Computed values

With rev-vdW-DF2, we obtain for InGaTeS [Pm] (Pm order with 100% unlike pairs) a V/N of 28.7 A^3/atom. Calculations on Zn4InAlO7 [P63/mmc] with LDA (remark: doubtful: it includes the strain energy of another functional's geometry) yield an enthalpy of formation of -2.21 eV/atom. With GGA-PBEsol, we obtain for FePd6Ni2 [Fmmm] (-1.2% biaxial strain in the (001) plane) a length of lattice vector a of 3.775 Å, a b-axis length of 10.88 Å, a c of 11.61 Å, a theoretical density of 11.30 g cm⁻³, a mean nearest-neighbour distance of 2.552 Å and a minimum first-shell coordination distance d_min of Pd of 2.550 Å. As measured, unstrained TiSi (Pnma) has a band gap of 0 eV (metallic, no gap). With HSE, we obtain for FeB-type TiSi [Pnma] (+2.25% shear strain between [001] and [010]) a calculated bandgap energy of 0.00 eV. With GGA-PBEsol, we obtain for BeCdGeO4 [I-4] a minimum optical phonon frequency ω_min at the Γ point (imaginary modes negative) of 105.7 cm⁻¹, an ε∞ (isotropic average) of 3.659, a mean long-wavelength refractive index of 1.913 and an extraordinary minus ordinary refractive index of -0.041. Calculations on Au4GeSb3 [Pm-3m] with r²SCAN yield a V/N of 22.4 A^3/atom. With PET-OMAD-S (machine-learned potential), we obtain for Ti4PbC3 [P63/mmc] (remark: without LO-TO splitting) a highest phonon wavenumber at q = 0 (without LO–TO splitting) of 658 cm⁻¹. Calculations on Ca2HfSnPN3 [Pm] with HSE (remark: doubtful) yield a calculated bandgap energy of 0.32 eV. Calculations on Cu3AgTiTe4 [I222] (-2.4% biaxial (001) strain at constant perpendicular cell length) with GGA-PBEsol yield a calculated direct band gap of 1.135 eV. With HSE, we obtain for Li5SbO5 [C2/m] (at the lattice parameters of Li5BiO5) a calculated direct band gap of 4.777 eV. Experimentally, C30H36Br2N2O4 (P-1) has a = 4.681, b = 8.334, c = 18.206 Å (153 K, X-ray diffraction, on the paper's own axes). With r2SCAN+D3(BJ), we obtain for C30H36Br2N2O4 [P-1] (under an applied pressure of 0.5 GPa) a b-axis length of 8.228 Å, a theoretical density of 1.643 g cm⁻³, a mean nearest-neighbour distance of 1.168 Å, a minimum first-shell coordination distance d_min of Br of 1.887 Å, a longest center-to-vertex distance in the Br coordination polyhedron of 1.887 Å and a ΔV/V0 of -3.847 %. Calculations on MgRuCo2C [P4/mmm] ((001) in-plane biaxial strain of +3%) with r²SCAN (remark: doubtful: the cell isn't fully relaxed) yield a density of states N(E) averaged over approximately EF ± 0.2 eV of 0.692 states/eV per atom, a spin polarisation of the electronic states near the Fermi level of -66.57 %, a maximum local spin moment of 1.334 μB, an orbital part of the moment on the most strongly magnetic element of 0.056 μB, a ΔE vs. the undeformed cell of 25.14 meV/atom and a mean in-plane normal stress in the tension-positive convention of 10.81 GPa. Calculations on Pb2CdH6 [I4/mmm] with LDA yield a density of states N(E) averaged over approximately EF ± 0.2 eV of 0.118 states/eV per atom. With MACE-MPA-0 (machine-learned potential), we obtain for In4Sb3Se [Cmmm] a bulk modulus K of 45 GPa. With RPA@r2SCAN, we obtain for Cs2Ca2PAs [P4mm] an enthalpy of formation of -0.98 eV/atom. Calculations on Y5Sc3Sb6As2 [R-3m] with HSE (remark: doubtful: it includes the strain energy of another functional's geometry) yield an enthalpy of formation of -1.34 eV/atom. With HSE, we obtain for HfTaAl [P63/mmc] (at the lattice parameters of HfZrAl) an isotropic shear modulus μ (Hill approximation) of 61.50 GPa, an E_VRH of 153.3 GPa, a C11 of 197.9 GPa, a C12 of 89.45 GPa, a C13 of 28.10 GPa and a C33 of 221.3 GPa. Measurements on FeNi (alloy, Fm-3m) find an ordered moment of 2.6 μB (for Fe, neutron diffuse scattering). Calculations on FeNi [Pm-3m] with WC yield a density of states N(E) averaged over approximately EF ± 0.2 eV of 1.586 states/eV per atom, an average electron speed at the Fermi level of 2.630 10⁵ m/s, a spin polarisation of the electronic states near the Fermi level of -78.70 % and a maximum local spin moment of 2.735 μB. Calculations on BaIrF6 [R-3m] with GGA-PBEsol yield a density of states N(E) averaged over approximately EF ± 0.2 eV of 0.930 states/eV per atom, a spin polarisation of the electronic states near the Fermi level of -97.77 % and a maximum local spin moment of 0.693 μB. With MACE-MPA-0 (machine-learned potential), we obtain for LiO [P63/mmc] (started as wurtzite) an energy relative to the P63/mmc phase of 405.8 meV/atom. With HSE, we obtain for CoNi4Al5 [P3m1] a density of states N(E) averaged over approximately EF ± 0.2 eV of 0.305 states/eV per atom, a spin polarisation of the electronic states near the Fermi level of -17.51 % and a maximum local spin moment of 1.817 μB. Calculations on VWFe2Co8 [P-4m2] with r²SCAN (remark: doubtful) yield a density of states N(E) averaged over approximately EF ± 0.4 eV of 1.034 states/eV per atom, a spin polarisation of the electronic states near the Fermi level of -51.57 % and a maximum local spin moment of 3.093 μB. Calculations on Ca3FeNb2O9 [P-3m1] (under an applied pressure of 6 GPa) with LDA (remark: doubtful: the run may have ended in a false, metastable or unconverged electronic or spin state) yield a net magnetization of 0.27 μB per atom. With revTPSS, we obtain for ordered Sn0.4Ge0.6S [Immm] (remark: doubtful: it includes the strain energy of another functional's geometry) an enthalpy of formation of -0.32 eV/atom. With r²SCAN, we obtain for PbCdSSe [Cm] (on the lattice of PbHgSSe) an effective mass of electrons of 0.23 m_e. With r²SCAN, we obtain for Pb5ZnSe6 [C2/m] (+3% uniaxial deformation along [001], cell otherwise fixed) a mean nearest-neighbour distance of 2.804 Å, a minimum first-shell coordination distance d_min of Zn of 2.428 Å and a longest center-to-vertex distance in the Zn coordination polyhedron of 2.428 Å. Calculations on C9H14Cl6N2O4 [P21] with r2SCAN+D3(BJ) (remark: doubtful) yield a harmonic average of the effective mass of holes over crystal directions of 7.818 m_e. Calculations on Hf3ScSb2 [P-4m2] with HSE yield a density of states N(E) averaged over approximately EF ± 0.2 eV of 0.603 states/eV per atom. With r²SCAN, we obtain for PdNiAu6 [I4/mmm] ((001) in-plane biaxial strain of -1%) a V/N of 16.3 A^3/atom. With vdW-DF3-opt2, we obtain for CsHg [P-1] an enthalpy of formation of -0.27 eV/atom. With HSE, we obtain for AgSn4 [Ccce] (remark: doubtful) a density of states N(E) averaged over approximately EF ± 0.2 eV of 0.401 states/eV per atom. With HSE, we obtain for MoCr3Al2C2 [P3m1] ((10-10) in-plane biaxial strain of +0.5%) a calculated bandgap energy of 0.00 eV.